First-principles data

| Crystal | Space group | System | Method | Remark | Result | experiment |
|---|---|---|---|---|---|---|
| Br2 Hf1 I2 | P1̄ | - | r²SCAN+D3(BJ) | - | lattice constant a 6.999 Å; lattice constant b 7.102 Å; length of lattice vector c 7.920 Å | - |
| Ag2 Co2 Nb3 Ru5 | Pm | neutral Cᵢ, 24-atom supercell | DFT-PBEsol | - | average DOS within approximately ±0.4 eV of the Fermi level 0.744 states/eV per atom; net μ_spin per cell 0.000 Bohr magnetons; maximum local spin moment 0.000 Bohr magnetons | - |
| Cl1 Li1 | P6₃/mmc | neutral Hᵢ, 48-atom supercell | DD-r²SCANH | - | calculated HOMO-LUMO gap 5.603 eV; net μ_spin per cell 1 Bohr magnetons; maximum local spin moment 0.356 Bohr magnetons | - |
| (110)-oriented fergusonite GdNbO₄ surface | - | slab thickness = 14.4 Å | HSEsol | - | calculated bandgap 4.94 eV | bulk GdNbO4 (monoclinic fergusonite, C2/c): band gap = 4.93 eV (powder, UV-vis diffuse reflectance) |
| Ce1 Cu2 Li1 P2 | - | (112̄0)-oriented slab, ~8 Å thick, outermost Ce replaced by La | DFT-PBEsol | - | mean NN distance 2.423 Å; height difference Δz between the highest and lowest atoms 6.076 Å; nearest-neighbor distance between a substituted site and the rest of the film 2.870 Å | - |
| Al3 In4 Sb7 | Cm | neutral V(Al) (site 3 of 3), pure-element reservoirs, 42-atom supercell | r²SCAN+rVV10 | doubtful: it includes the strain energy of another functional's geometry | E_f 2.69 eV | - |
| Co7 Ge6 Ti4 | Im3̄m | vanadium-for-germanium substitution, substitution level 1/12 | PET-OMAD-S (machine-learned potential) | - | energy of substitution 1.21 eV | - |
| Mo4 Nb3 W1 | P4/mmm | - | DFT-PBEsol | - | average DOS within approximately ±0.4 eV of the Fermi level 0.573 states/eV per atom | - |
| As2 Cu1 O2 Y2 Zn1 | P4̄m2 | Al(Zn), substitution level 1/4 | DFT-PBEsol | - | energy of substitution -0.75 eV | - |
| Ge2 S4 Se1 Sn4 Te1 | Cm | - | PET-MAD-S 1.6 (machine-learned potential) | - | ΔH_f -0.30 eV atom⁻¹ | - |
| Cd1 Hg1 Te4 Zn2 | P4̄m2 | Se(Te) (next to 2 Hg and 2 Zn), 6.25% Se doping | DFT-HSE06 | - | lattice constant a 4.465 Å; length of lattice vector c 12.70 Å; ⟨d⟩ from the doped site to its 4 NNs 2.620 Å; volumetric strain based on volume per atom -1.220 % | - |
| La5Ga2 | C2/c | (100) surface, 8.0 Å film | mBEEF | - | work function 2.56 eV | - |
| (010)-oriented Ba1 Co2 Ga5 surface | Immm | slab thickness = 17.2 Å | N12 | doubtful: it includes the strain energy of another functional's geometry | surface formation energy 1.14 J/m^2 | - |
| V2MoB4 | Immm | (100) surface, 7.5 Å film | HSE12s | - | average DOS within approximately ±0.2 eV of the Fermi level 0.337 states/eV per atom | - |
| Ir2 Mg2 Si1 | P4/mbm | neutral V(Mg), pure-element reservoirs, 40-atom supercell | revTPSS | doubtful: it includes the strain energy of another functional's geometry | E_f 1.89 eV | - |
| Co3 Ru1 V4 | Im3̄m | - | PET-OMat-S (machine-learned potential) | - | mean atomic volume 12.6 Å³ per atom | - |
| RbF2 | I4/mmm | Cl substituting for F, 1 in 16 | DFT-HSE06 | - | energy of substitution -1.14 eV | - |
| (100)-oriented ordered In₀.₇₅Ga₀.₂₅P surface | I4̄2m | slab thickness = 14.4 Å | DFT-HSE06 | - | ionisation energy 5.72 eV | - |
| In1 O8 Sc4 Tl3 | Pm | - | DFT-r2SCAN | - | ΔH_f -2.53 eV atom⁻¹ | - |
| (001)-oriented Mn1 Pd4 surface | I4/m | slab thickness = 5.9 Å | PET-OMat-S (machine-learned potential) | not the ground state | surface formation energy 1.53 J/m^2 | - |
| Mg4Ir2GeSi | P-6m2 | Ga substituting for Ge, 1 in 4 | MACE-MPA-0 (machine-learned potential) | - | energy of substitution -0.16 eV | - |
| Au1 Ca1 Zn3 | Cmcm | - | r²SCAN+D3(BJ)-ATM+SOC | - | average DOS within approximately ±0.2 eV of the Fermi level 0.401 states/eV per atom | - |
| Ag1 La2 Ni3 Si4 | P4̄m2 | neutral V(Si) (site 2 of 3), 30-atom supercell | DFT-r2SCAN | - | mean outward NN displacement Δr around the defect 0.055 Å; maximum change in position of a host atom 0.126 Å | - |
| Mo2 Nb6 Ta1 | C2/m | - | DFT-PBEsol | - | calculated bandgap 0.00 eV | - |